DFT results

1. monoclinic MgZn₅CdS₇ (space group Cm): r2SCAN frequency of the lowest Γ-point optical mode (negative values denote imaginary frequencies) 43.31 1/cm
2. orthorhombic LaNiIn₂Si (space group Imm2): HISS calculated electronic band gap 0.00 eV
3. rhombohedral Pb₃Si₂ (space group R-3m): optB88-vdW formation energy per atom 0.44 eV per atom
4. rhombohedral NaCa₂InCl₆ (space group R3): PBEsol bulk modulus B0 26 GPa
5. Hg2STe (space group P3m1): PET-MAD-S 1.6 (machine-learned potential) (remark: without LO-TO splitting) highest phonon wavenumber at q = 0 (without LO–TO splitting) 267 1/cm
6. FeCo2Ga (space group Fm-3m): HSE06 (remark: without LO-TO splitting) highest phonon wavenumber at q = 0 (without LO–TO splitting) 250 1/cm
7. Co3Zn (space group P-6m2): PBEsol polycrystalline longitudinal sound velocity 5.647 km s⁻¹, polycrystalline shear wave velocity 2.826 km s⁻¹, Debye temperature ΘD from the average sound velocity 425.7 K
8. tetragonal In₂NiCu (space group P4/mmm): HSE06 (remark: doubtful: it includes the strain energy of another functional's geometry) formation energy per atom -0.10 eV per atom
9. tetragonal Au₂CdSiTe₄ (space group I-42m): PET-OMat-S (machine-learned potential) formation energy per atom -0.14 eV per atom
10. tetragonal Sr₂TiRuO₆ (space group I4/m), under 10 GPa pressure: TM mean density of states in a window of roughly ±0.2 eV centred on EF 0.215 states/eV per atom, spin polarization around the Fermi energy -93.33 %, max. atomic spin moment ms 1.362 Bohr magnetons
11. hexagonal TiTe₂ (space group P6₃mc), +4.5% biaxial strain parallel to (0001): LDA mean density of states in a window of roughly ±0.2 eV centred on EF 0.543 states/eV per atom, E(ε) − E(0) 29.95 meV atom⁻¹, mean in-plane normal stress in the tension-positive convention 3.841 GPa
12. wolframite-type InVO4 (space group P2/c), +3% biaxial strain in the (001) plane, other dimensions held: HSE06 calculated electronic band gap 2.97 eV
13. monoclinic Ag₃In₂GaTe₆ (space group C2): SevenNet-0 (machine-learned potential) volume per atom 34.0 Å³ per atom
14. cubic TiMoZn₄ (space group F-43m): HSE06 calculated electronic band gap 0.00 eV
15. tetragonal GaAl₂As₃ (space group I-4m2), under 3 GPa pressure: HSE06 calculated electronic band gap 2.03 eV
16. tetragonal FeGa₃ (space group P4₂/mnm): PBEsol (remark: without LO-TO splitting) highest phonon wavenumber at q = 0 (without LO–TO splitting) 346 1/cm [measured: highest zone-centre phonon = 331.8 cm⁻¹ (tetragonal, single crystal, 100 K, polarised micro-Raman)]
17. triclinic LuAlBr₅Cl (space group P1): rVV10 formation energy per atom -1.78 eV per atom
18. hexagonal LaIrNi (space group P-6m2): PBEsol formation energy per atom -0.44 eV per atom
19. AlAs: PET-MAD-S 1.6 (machine-learned potential) average lattice thermal conductivity at 300 K 93.73 W/m-K, Tr(κL)/3 at 300 K with zero isotopic mass variance 93.73 W/m-K [measured: thermal conductivity = 0.91 W/(cm K)]
20. Mn4S3Te (space group Cm): vdW-DF-cx (remark: not the ground state) mean density of states in a window of roughly ±0.2 eV centred on EF 0.610 states/eV per atom, spin polarization around the Fermi energy -59.05 %, max. atomic spin moment ms 4.657 Bohr magnetons
21. trigonal CaBi₂O₆ (space group P-31m): LDA reciprocal of the direction-averaged inverse hole effective mass 3.319 m_0
22. TiRuSi (space group I4mm): PBEsol ρph(300 K) in the ab plane 68.93 uOhm cm, 300 K lattice-scattering resistivity along c 59.84 uOhm cm, electron-phonon coupling parameter 0.490, electron mean free path λ (300 K) 2.826 nm
23. orthorhombic Ba₂Sr₂Li₃AgAs₄ (space group Imm2): PBEsol (remark: doubtful) conduction-band effective mass 0.34 m_0
24. orthorhombic SrPdMnGe₂ (space group F222): r2SCAN mean density of states in a window of roughly ±0.4 eV centred on EF 0.416 states/eV per atom, spin polarization around the Fermi energy 20.06 %, max. atomic spin moment ms 3.875 Bohr magnetons
25. Ca2TlInBr5Cl (space group P1): MACE-MPA-0 (machine-learned potential) VRH shear modulus G 7.53 GPa, isotropic Young's modulus in the Voigt–Reuss–Hill (VRH) scheme 19.89 GPa, isotropic Poisson ratio (VRH) 0.320, polycrystalline longitudinal sound velocity 2.695 km s⁻¹, polycrystalline shear wave velocity 1.387 km s⁻¹, Debye temperature ΘD from the average sound velocity 140.8 K
26. tetragonal La₃AuZn₂ (space group P4/mmm): vdW-DF2 mean density of states in a window of roughly ±0.2 eV centred on EF 1.142 states/eV per atom
27. ZnGePAs (space group I212121): r2SCAN frequency of the lowest Γ-point optical mode (negative values denote imaginary frequencies) 86.52 1/cm, average lattice thermal conductivity at 300 K 22.32 W/m-K, Tr(κL)/3 at 300 K with zero isotopic mass variance 23.30 W/m-K
28. cubic Li₂PtIn (space group F-43m): SevenNet-l3i5 (machine-learned potential) formation energy per atom -0.59 eV per atom
29. KTlI2 (space group R3m): WC reciprocal of the direction-averaged inverse hole effective mass 1.202 m_0, VRH shear modulus G 5.52 GPa, isotropic Young's modulus in the Voigt–Reuss–Hill (VRH) scheme 14.74 GPa, c11 18.20 GPa, c12 11.10 GPa
30. Nb3W2 (space group R-3m): PBEsol mean density of states in a window of roughly ±0.2 eV centred on EF 0.757 states/eV per atom, VRH shear modulus G 67.73 GPa, isotropic Young's modulus in the Voigt–Reuss–Hill (VRH) scheme 185.2 GPa, c11 321.9 GPa, c12 187.6 GPa, c13 199.3 GPa
31. trigonal Se (space group P3121), +2% uniaxial strain along [0001]: rVV10 volume per atom 26.7 Å³ per atom [measured: unstrained Se (P3121): volume = 26.10 Å³/atom (diffraction)]
32. orthorhombic TaV₃Mo₄ (space group Pmmm): PBEsol volume per atom 14.6 Å³ per atom